Calculations on a 2D sheet of molybdenum ditelluride (MoTe2) with r2SCAN yield a calculated direct gap E_g,dir of 1.125 eV. Calculations on Ag4SrSe2I2 (P4/mmm) with PBEsol yield a density of 5.890 g/cm^3, an average nearest-neighbor distance of 2.741 Å, an a-axis lattice constant of 4.625 Å, a c lattice constant of 12.27 Å and an avg. NN distance at the Ag site (2 neighbors) of 2.553 Å. Calculations on ordered K0.6Na0.4Cl (Immm) with HSE06@PBE yield a calculated direct gap E_g,dir of 6.408 eV. With r2SCAN, we obtain for orthorhombic nickel germanide (Pnma) a volume of 13.3 Å^3/atom. Experiment gives it a volume of 13.40 Å³/atom (diffraction). With LDA, we obtain for KMgSb (P4/nmm) (biaxially strained by -3% in the (001) plane) (remark: without LO-TO splitting) a highest Γ-point phonon frequency of 285 cm^-1. Calculations on ScB3O6 (C2) with HSE06 yield a calculated direct gap E_g,dir of 6.476 eV. Calculations on Sn4GeSiO8 (P3m1) with r2SCAN yield a calculated band-gap energy of 1.44 eV. With PBEsol, we obtain for diindium pentatelluride (In2Te5) (I4/m) (remark: without LO-TO splitting) a highest Γ-point phonon frequency of 187 cm^-1. With SevenNet-l3i5 (machine-learned potential), we obtain for ordered Ba0.5Ca0.5H2 (Pmn2_1) a frequency of the lowest Γ-point optical mode (negative values denote imaginary frequencies) of 49.14 cm^-1. With rigid-ion Morse (force field), we obtain for ordered Sn0.5Si0.5O2 (P2_1) (biaxially strained by +0.5% in the (010) plane) (remark: doubtful: it relaxed to a cell whose proportions differ from the given one's by over 8%) a volume of 14.7 Å^3/atom. With HSE06@PBE, we obtain for a 2D sheet of GeSb2Se2Te2 a calculated direct gap E_g,dir of 1.233 eV. Calculations on Ru5Si3 (P6_3/mcm) (fixed Fe5Si3 cell) with LDA yield a density of states N(E) averaged over approximately E_F ± 0.4 eV of 0.698 states/eV per atom. Calculations on ordered Ge0.5Si0.5O2 (I-4) with PBE yield an ε(0) of 4.6. Calculations on PtIn2 (I4/mcm) with PBE yield a density of states N(E) averaged over approximately E_F ± 0.2 eV of 0.382 states/eV per atom, a Voigt–Reuss–Hill shear modulus of 32.47 GPa, a Young's modulus (Voigt–Reuss–Hill average) of 87.01 GPa, an elastic tensor component C11 of 132.4 GPa, an elastic tensor component C12 of 74.68 GPa and an elastic tensor component C13 of 56.59 GPa. With LDA, we obtain for antifluorite K2O (Fm-3m) a Voigt–Reuss–Hill shear modulus of 16.29 GPa, a Young's modulus (Voigt–Reuss–Hill average) of 42.85 GPa, an elastic tensor component C11 of 75.53 GPa, an elastic tensor component C12 of 20.13 GPa and an elastic tensor component C44 of 11.25 GPa. With WC, we obtain for Ga3InAlN5 (Cm) (remark: doubtful: it includes the strain energy of another functional's geometry) a formation energy of -0.25 eV per atom. Calculations on Sr2ZrTiO6 (P4/mcc) (biaxially strained by +1% in the (001) plane) with PBEsol (remark: doubtful) yield a reciprocal of the direction-averaged inverse hole effective mass of 2.026 m0. With LDA, we obtain for FePtPdNi (P2/m) (+4.5% strain along the [100] axis, no transverse cell relaxation) a magnetization M of 1.08 μB per atom. Calculations on ordered Ge0.5Si2.5N4 (R-3m) with PBEsol yield an a-axis lattice constant of 5.542 Å, a c lattice constant of 13.64 Å, a density of 4.465 g/cm^3, an average nearest-neighbor distance of 1.822 Å, a minimum first-shell coordination distance d_min of Ge of 1.957 Å and a maximum first-shell Ge–neighbour separation r_max of 1.957 Å. Calculations on Sb2P2Se3Te3 (Pm) with PBE+D3(BJ) yield a formation energy of 0.00 eV per atom. Calculations on MgSnO2 (P4mm) with LDA yield a volume of 16.7 Å^3/atom. With PBEsol, we obtain for TeMoO6 (P4/mbm) (at 15 GPa) a calculated band-gap energy of 0.69 eV. Calculations on Zn3SeTe2 (P-3m1) with PET-MAD-S 1.6 (machine-learned potential) yield a volume of 21.9 Å^3/atom. Calculations on TiLi2Al (Fm-3m) with LDA yield a density of states N(E) averaged over approximately E_F ± 0.2 eV of 0.549 states/eV per atom and an average Fermi velocity of 3.489 10⁵ m/s.